Calculations on the (110) facet of NiCuAl2 [#123] (6.2 Å thick) with PBEsol yield a surface energy of 1.51 J m-2.

Calculations on the (010) facet of PbSi2Ge3 [#44] (12.2 Å thick) with PBEsol yield a WF of 4.70 eV.

Calculations on the (10-10) facet of 4H-carborundum [#186] (10.7 Å film with H-terminated surfaces) with PBEsol+D3(BJ) yield an EA of 2.35 eV.

With PET-MAD-S 1.6 (machine-learned potential), we obtain for N substituting for Ge (next to 4 Ge) in Si3Ge5 [P-43m] (1 in 20) an energy of substitution of 2.01 eV.

Calculations on the (11-20) surface of In4AlN2Sb3 [R3m] (4.1 Å film) with PBE yield a theoretical energy band gap of 1.08 eV.

With PBE, we obtain for the (001) facet of CuAuSn [#139] (6.4 Å thick) a WF of 4.32 eV.

Calculations on the (001) facet of pseudobrookite magnesium dititanate (15.0 Å thick) with PBE yield a theoretical energy band gap of 2.19 eV. As measured, bulk MgTi2O5 (Cmcm) has a band gap of 3.6 eV (298 K).

Calculations on the (11-20) surface of Pb2SnS2Se [P3m1] (4.3 Å film) with WC yield a theoretical energy band gap of 1.40 eV.

With GFN1-xTB (tight binding), we obtain for Si4Ge3C [#215] a volume per atom of 19.5 Å^3/atom.

Calculations on zinc-blende GaSb [F-43m] with PBE+D4 yield a Hill shear modulus of 28.32 GPa, a c44 of 36.06 GPa and a vt (polycrystal) of 2.253 km/s. Experiment gives it a shear modulus of 35.4 GPa (zincblende, isotropic polycrystal average), a C44 of 43.22 GPa (cubic) and a transverse speed of sound of 2.52 km/s.

Calculations on Pd2Cu3 [#166] with EAM (force field) yield a c44 of 33.71 GPa.

With PBE, we obtain for Zn8La4C4As3P [I4mm] (remark: doubtful) a mean density of states in a window of roughly ±0.4 eV centred on EF of 0.138 states/eV per atom.

With PBE+D3(BJ), we obtain for diantimony tritelluride [#62] an a-axis lattice constant of 12.49 Å, a b of 4.216 Å, a unit cell dimension c of 12.02 Å, a mass density of 6.571 g/cc, an average nearest-neighbor distance of 2.910 Å and a mean layer spacing of 6.246 Å. In the lab, Sb2Te3 (R-3m) shows a density of 6.44 g/cm³ (298 K).

With LDA, we obtain for Cr_W in WMo2C3 [#187] (1 in every 4 substituted) a mean density of states in a window of roughly ±0.4 eV centred on EF of 0.219 states/eV per atom.

Calculations on a 2D sheet of 3R-tantalum disulphide (number of layers: 4) with WC yield a theoretical energy band gap of 0.00 eV.

Calculations on SiGeN2O [#9] with SCAN (remark: doubtful: it includes the strain energy of another functional's geometry) yield an E_mix (ref. Ge2N2O and Si2N2O, both Cmc21) of 1.414 meV/atom.

With PET-OMAD-S (machine-learned potential), we obtain for the (11-20) surface of Ti3AlN4 [P3m1] (4.8 Å film) a surface energy of 1.80 J m-2.

With SCAN, we obtain for the (010) facet of NaLiSb2Se4 [#8] (8.6 Å thick) a valence band maximum below the vacuum level of 5.02 eV.

With PBE+D3, we obtain for the (110) surface of zinc-blende GaP [F-43m] (7.8 Å film) (remark: doubtful: it includes the strain energy of another functional's geometry) a surface energy of 0.97 J m-2. Experiment gives it a surface energy of 1.9 J/m² (zinc-blende, (110) face).

Calculations on MgNiF4 [Cmmm] with mBJ yield a maximum site-projected spin moment of 1.872 μ_B.

With PBE0, we obtain for NaZnAs [P4/nmm] a theoretical widest DOS gap near the Fermi level EF of 1.912 eV and a theoretical energy of the lowest unoccupied state relative to the highest occupied state of 1.912 eV.

Calculations on the (110) surface of cubic K2SiF6 [Fm-3m] (8.8 Å film) with HSE06@PBE yield a theoretical energy band gap of 8.76 eV. In the lab, bulk K2SiF6 (Fm-3m) shows an optical gap of 9.6 eV (powder, 7.3 K, exciton peak in synchrotron VUV luminescence excitation spectrum).

With PBEsol, we obtain for ordered Sc0.5In0.5N [#10] an average high-frequency dielectric constant of 9.406 and a mean long-wavelength refractive index of 3.067.

With CHGNet 0.3.0 (machine-learned potential), we obtain for ordered Mg0.5Cd0.5Te [#160] a volume per atom of 35.2 Å^3/atom.